Computed values

[optB88-vdW] TiLi2O3 (C2/c), (001)-plane biaxial strain: -0.8%: electron effective mass = 1.03 electron masses
[DFT (LDA)] MgSn2O3 (Cmme): density of states within about 0.4 eV of the Fermi level = 0.070 states/eV per atom
[LAK] GaY7N8 (P-6m2): calculated smallest direct gap = 1.668 eV
[HSE06@PBE] Zn3PbSe2Te2 (Cm): calculated smallest direct gap = 2.038 eV
[HSE06@PBE] GeS2 (I-42d), on the lattice of SiS2: calculated smallest direct gap = 3.275 eV
[DFT (PBEsol)] PbSnSe2 (R-3m), (10-10)-plane biaxial strain: -3.6%: energy relative to the unstrained cell = 20.33 meV/atom, mean in-plane stress, positive in tension = -3.304 GPa
[DFT (PBEsol)] Zn12MoW (R-3m): magnetic moment = 0.00 μB per atom
[PET-OMat-S+D3(BJ) (machine-learned potential)] Mg7SeTe6 (R-3m), (0001)-plane biaxial strain: +2.4%: energy relative to the unstrained cell = 9.062 meV/atom, mean in-plane stress, positive in tension = 2.411 GPa
[SevenNet-0 (machine-learned potential)] B2 ZnAu (Pm-3m), (001)-plane biaxial strain: -3.6% (remark: without LO-TO splitting): highest zone-center phonon = 121 cm⁻¹
[DFT (r2SCAN)] 2H-WSSe, strained +1.8% in shear between [0001] and [11-20]: calculated band gap = 0.93 eV; vs measured: WSSe (P3m1): optical gap = 1.89 eV (film, 1 layer, 4 K, reflectance contrast and photoluminescence)
[DFT (PBEsol)] ZrHf3O8 (P-4m2): lowest optical phonon at the zone centre (negative if imaginary) = 38.81 cm⁻¹, mean electronic relative permittivity = 5.249, long-wavelength refractive index (mean over directions) = 2.291, birefringence (extraordinary less ordinary index) = -0.110
[DFT (LDA)] D019 Ti3In (P63/mmc) (remark: doubtful): density of states within about 0.2 eV of the Fermi level = 0.888 states/eV per atom
[DFT (PBEsol)] VAsCl, two-dimensional structure, same cell size and shape as VAsBr: calculated band gap = 0.00 eV
[WC] ZnMgO2 (R-3m): volume = 9.5 Å³ per atom
[DFT (LDA)] B2 MgAg (Pm-3m): density of states within about 0.2 eV of the Fermi level = 0.274 states/eV per atom, mean Fermi velocity = 13.17 10⁵ m/s
[DFT (r2SCAN)] Ta7NbC2N2 (Pm), -2.4% biaxial strain in the (010) plane: volume = 13.2 Å³ per atom